magnesium metasilicate (MgSiO3) in Pbcn, No. 60 (biaxially strained by -4.5% in the (010) plane) was studied in LDA, where its V/N equals 10.0 Å³/atom. In the lab, unstrained MgSiO3 (Pbcn) shows a volume of 11.19 Å³/atom (diffraction).
Within PET-MAD-S 1.6 (machine-learned potential), PtPdNi2Si4 (platinum palladium nickel silicide) in Pm, No. 6 is found to have a V/N of 13.4 Å³/atom.